Calculated properties

## MgAg2GeTe4 (space group I-4), ε_biax = -0.8% in the (001) plane
PBEsol results
lattice constant a: 6.251 Å
c: 12.59 Å
density ρ: 5.557 g/cm3
avg. NN distance rNN: 2.666 Å
shortest Ge nearest-neighbour distance: 2.618 Å
d_max from Ge to its first coordination shell: 2.618 Å

## ordered Sn0.75Ge0.25O (space group Cm)
rev-vdW-DF2 results
lattice constant a: 5.048 Å
b-axis lattice constant: 4.605 Å
c: 23.77 Å
density ρ: 5.923 g/cm3
avg. NN distance rNN: 2.107 Å
angle between the a and c axes of the conventional cell: 90.94 °

## Pb2BiTaO6 (lead bismuth tantalum oxide) (space group Fm-3m)
PBE results
lattice constant a: 8.595 Å
density ρ: 9.419 g/cm3
avg. NN distance rNN: 2.233 Å

## ordered Zr0.5Ti0.5O2 (space group Cmmm), ε_biax = -2% in the (001) plane
PBE results
lattice constant a: 6.574 Å
b-axis lattice constant: 6.644 Å
c: 3.178 Å
density ρ: 4.860 g/cm3
avg. NN distance rNN: 1.987 Å
shortest Ti nearest-neighbour distance: 1.938 Å
observed: unstrained Zr0.5Ti0.5O2 (orthorhombic, Pbcn): density 5.15 g/cm³ (theoretical density from unit cell)

## Sc3Al2N5 (space group R-3m), -0.75% uniaxial strain along [11-20]
PBE results
lattice constant a: 3.086 Å
c: 37.53 Å
density ρ: 4.188 g/cm3
avg. NN distance rNN: 2.146 Å
shortest N nearest-neighbour distance: 2.099 Å
d_max from N to its first coordination shell: 2.227 Å

## HgPNI2 (space group Amm2)
rev-vdW-DF2 results
lattice constant a: 4.005 Å
b-axis lattice constant: 11.05 Å
c: 7.111 Å
density ρ: 5.270 g/cm3
avg. NN distance rNN: 2.243 Å

## HfTa3C4 (hafnium tantalum carbide) (space group Pm-3m)
PBE results
lattice constant a: 4.513 Å
density ρ: 13.90 g/cm3
avg. NN distance rNN: 2.257 Å
shortest Hf nearest-neighbour distance: 2.257 Å
d_max from Hf to its first coordination shell: 2.257 Å

## ordered Ge0.25Si0.75O2 (space group C2/m), ε_biax = +1.6% in the (001) plane
PBEsol results
lattice constant a: 8.652 Å
b-axis lattice constant: 5.581 Å
c: 4.205 Å
density ρ: 4.660 g/cm3
avg. NN distance rNN: 1.802 Å
shortest Ge nearest-neighbour distance: 1.883 Å

## SiCO4 (space group P21), +0.8% biaxial strain in the (010) plane
r2SCAN results
lattice constant a: 4.392 Å
b-axis lattice constant: 7.440 Å
c: 4.517 Å
density ρ: 2.679 g/cm3
avg. NN distance rNN: 1.414 Å
shortest C nearest-neighbour distance: 1.365 Å

## Zn3In2S6 (zinc indium sulfide) (space group P3m1), ε_biax = +3.6% in the (0001) plane
PBE+D3(BJ) results
lattice constant a: 4.003 Å
c: 17.54 Å
density ρ: 4.217 g/cm3
avg. NN distance rNN: 2.406 Å
shortest In nearest-neighbour distance: 2.456 Å
d_max from In to its first coordination shell: 2.701 Å
observed: unstrained Zn3In2S6 (P3m1): a = 3.87, c = 18.9 Å (X-ray diffraction); unstrained Zn3In2S6 (hexagonal): density 4.31 g/cm³ (calculated from lattice parameters)

## ordered Pb2ZnSe0.5Te2.5 (space group Pm), +1% axial strain in the [100] direction
PBE results
lattice constant a: 7.857 Å
b-axis lattice constant: 4.458 Å
c: 12.28 Å
density ρ: 6.675 g/cm3
avg. NN distance rNN: 2.850 Å
shortest Se nearest-neighbour distance: 2.929 Å

## BaMnSb2 (space group I4/mmm)
PBE results
remark: not the ground state
lattice constant a: 4.488 Å
c: 24.55 Å
density ρ: 5.854 g/cm3
avg. NN distance rNN: 3.065 Å
shortest Sb nearest-neighbour distance: 2.740 Å
d_max from Sb to its first coordination shell: 3.174 Å
observed: a = 4.53, c = 24.34 Å (D023)

## PtPdNi2 (space group Cm), spins ferromagnetic
PBEsol results
lattice constant a: 8.790 Å
b-axis lattice constant: 2.678 Å
c: 4.439 Å
density ρ: 13.66 g/cm3
avg. NN distance rNN: 2.530 Å
angle between the a and c axes of the conventional cell: 103.0 °

## WTaS4 (tungsten tantalum sulfide) (space group P-6m2), under 1.5 GPa
rev-vdW-DF2 results
lattice constant a: 3.231 Å
c: 12.03 Å
density ρ: 7.533 g/cm3
avg. NN distance rNN: 2.440 Å
⟨d⟩ from the Ta site to its 6 NNs: 2.454 Å

## Li2SrGeS4 (space group I-42m), -1.6% biaxial strain in the (001) plane
LDA results
lattice constant a: 6.350 Å
c: 7.708 Å
density ρ: 3.231 g/cm3
avg. NN distance rNN: 2.343 Å
shortest Sr nearest-neighbour distance: 2.979 Å
d_max from Sr to its first coordination shell: 3.146 Å
observed: unstrained Li2SrGeS4 (tetragonal, I-42m): a = 6.542, c = 7.751 Å, density 3.027 g/cm³ (X-ray density)

## V (space group Im-3m), at 3 GPa
PBEsol results
lattice constant a: 2.944 Å
density ρ: 6.629 g/cm3
avg. NN distance rNN: 2.550 Å
shortest V nearest-neighbour distance: 2.550 Å
d_max from V to its first coordination shell: 2.550 Å
ΔV/V0: -1.458 %
observed: V (bc cubic, Im-3m) at ambient pressure: density 6 g/cm³ (293 K); V (bcc, Im-3m) at ambient pressure: a = 3.04 Å (298 K)

## HfTiZr2O8 (space group P-1), +1.5% biaxial strain in the (001) plane
r2SCAN results
lattice constant a: 4.873 Å
b-axis lattice constant: 5.816 Å
c: 5.687 Å
density ρ: 6.015 g/cm3
avg. NN distance rNN: 2.025 Å
shortest O nearest-neighbour distance: 1.967 Å

## HfWO5 (hafnium tungsten oxide) (space group I4mm)
r2SCAN results
lattice constant a: 5.288 Å
c: 9.598 Å
density ρ: 5.473 g/cm3
avg. NN distance rNN: 1.867 Å

## GeSi2O6 (space group C2), -1% axial strain in the [001] direction
PBEsol results
lattice constant a: 8.688 Å
b-axis lattice constant: 4.928 Å
c: 5.450 Å
density ρ: 3.199 g/cm3
avg. NN distance rNN: 1.638 Å
shortest Ge nearest-neighbour distance: 1.742 Å

## TiSi2GeO8 (space group P-1), under 12 GPa
r2SCAN results
lattice constant a: 4.294 Å
b-axis lattice constant: 5.067 Å
c: 5.078 Å
density ρ: 4.982 g/cm3
avg. NN distance rNN: 1.776 Å

## ordered Sn0.5Ge0.5Se (space group Pmn2_1), ε_biax = +2.4% in the (010) plane
rev-vdW-DF2 results
lattice constant a: 4.134 Å
b-axis lattice constant: 11.19 Å
c: 4.552 Å
density ρ: 5.509 g/cm3
avg. NN distance rNN: 2.679 Å
shortest Se nearest-neighbour distance: 2.577 Å

## pyrochlore cadmium pyrotantalate
PBEsol results
lattice constant a: 10.38 Å
density ρ: 8.302 g/cm3
avg. NN distance rNN: 2.044 Å
observed: a = 10.38 Å (diffraction)

## ordered Cd0.6Zn0.4S0.6Se0.4 (space group R3m), -1.5% axial strain in the [1-100] direction
PBEsol results
lattice constant a: 4.027 Å
c: 50.08 Å
density ρ: 5.061 g/cm3
avg. NN distance rNN: 2.420 Å
shortest Se nearest-neighbour distance: 2.460 Å
d_max from Se to its first coordination shell: 2.627 Å

## KSnI2Br (space group Amm2), under 3 GPa
r2SCAN results
lattice constant a: 5.733 Å
b-axis lattice constant: 11.97 Å
c: 11.58 Å
density ρ: 4.107 g/cm3
avg. NN distance rNN: 2.996 Å
shortest Br nearest-neighbour distance: 2.787 Å

## ordered In0.75Ga0.25Se (space group I-42m), +1.5% axial strain in the [001] direction
r2SCAN results
lattice constant a: 8.099 Å
c: 6.690 Å
density ρ: 5.526 g/cm3
avg. NN distance rNN: 2.692 Å
shortest Ga nearest-neighbour distance: 2.445 Å
d_max from Ga to its first coordination shell: 2.445 Å

## ordered W0.5Mo0.5O3 (space group P4/mmm)
PBE results
lattice constant a: 5.412 Å
c: 3.827 Å
density ρ: 5.568 g/cm3
avg. NN distance rNN: 1.911 Å

## ordered SnS0.8Se0.2 (space group Immm)
PBE results
lattice constant a: 4.163 Å
b-axis lattice constant: 5.898 Å
c: 20.82 Å
density ρ: 5.203 g/cm3
avg. NN distance rNN: 2.923 Å
shortest Se nearest-neighbour distance: 2.949 Å

## Ba3NiSi2O8 (space group C2/c)
PBE+U results
lattice constant a: 9.779 Å
b-axis lattice constant: 5.658 Å
c: 14.64 Å
angle between the a and c axes of the conventional cell: 90.30 °

## ordered Hf0.5Zr0.5SiO4 (space group I-4m2), ε_biax = -1% in the (110) plane
PBEsol results
lattice constant a: 6.596 Å
c: 5.914 Å
density ρ: 5.860 g/cm3
avg. NN distance rNN: 1.709 Å
shortest O nearest-neighbour distance: 1.627 Å
d_max from O to its first coordination shell: 1.628 Å

## GeBi2Sb2Te7 (space group P-3m1), -4.5% axial strain in the [11-20] direction
rev-vdW-DF2 results
lattice constant a: 4.329 Å
c: 24.31 Å
density ρ: 7.051 g/cm3
avg. NN distance rNN: 3.032 Å
shortest Sb nearest-neighbour distance: 3.000 Å
d_max from Sb to its first coordination shell: 3.190 Å

## InBi3Te3 (indium bismuth telluride) (space group R3m), ε_biax = +3% in the (0001) plane
PBE+D3(BJ) results
lattice constant a: 4.440 Å
c: 40.30 Å
density ρ: 8.144 g/cm3
avg. NN distance rNN: 3.092 Å
shortest In nearest-neighbour distance: 2.969 Å
d_max from In to its first coordination shell: 3.289 Å

## Fe3Co3Pd2Ni4 intermetallic (space group Cm), +1.2% axial strain in the [100] direction
PBEsol results
lattice constant a: 4.417 Å
b-axis lattice constant: 7.550 Å
c: 8.372 Å
density ρ: 9.574 g/cm3
avg. NN distance rNN: 2.477 Å
shortest Ni nearest-neighbour distance: 2.460 Å